DFT results

We ran HSE on ordered Mg₀.₅Zn₀.₅SnAs₂ (I4̄, no. 82) and found that its formation energy is -0.3 eV/atom.
We ran rVV10 on HgB₂C₈N₈ (P3̄m1, no. 164) (+3% (0001) biaxial strain) and found that its lowest optical phonon at the zone centre (negative if imaginary) is 48.00 cm⁻¹.
When Sn₃AlC₃N (Pm, no. 6) is calculated with HSE, the formation energy is 0.4 eV/atom.
We ran PET-OMat-S (machine-learned potential) on NaSrP (R-3m) and found that its bulk modulus is 31 GPa.
We ran r²SCAN on ordered W₀.₅Mo₀.₅Si (P6̄m2, no. 187) and found that its volume is 15 Å³/atom.
We ran r²SCAN+D3(BJ) on CdAuI₃ (C2/m, no. 12) and found that its electron effective mass is 0.21 m_e.
We ran PET-OMAD-S (machine-learned potential) on VPd2Ag (P4/mmm) (remark: without LO-TO splitting) and found that its highest zone-center phonon is 271 cm-1.
We ran r²SCAN on ordered Mg₀.₅Zn₀.₅S (I4̄2d, no. 122) (P = 3 GPa) and found that its computed smallest direct gap is 3.593 eV.
We ran r²SCAN on MoNbTi₂N₂ (Imm2, no. 44) and found that its density of states within about 0.2 eV of the Fermi level is 0.850 states/eV per atom, its Drude plasma energy (mean over directions) is 2.857 eV and its resistivity times mean free path, ρλ (mean over directions) is 13.61 10⁻¹⁶ Ω m².
When Co₂MnGe (Fm3̄m, no. 225) is calculated with LDA, the magnetic moment is 1.2 μB/atom. As measured, it has a saturation moment per atom of 1.267 μB (5 K, SQUID magnetometry).
We ran r²SCAN on PbSnSSe (P2/m) and found that its volume is 27 Å³/atom.
When Ir₃Co₂Ti₃ (P6̄2m, no. 189) (under uniaxial strain of -1.2% in the [0001] direction) is calculated with optB88-vdW, the density of states within about 0.2 eV of the Fermi level is 0.925 states/eV per atom.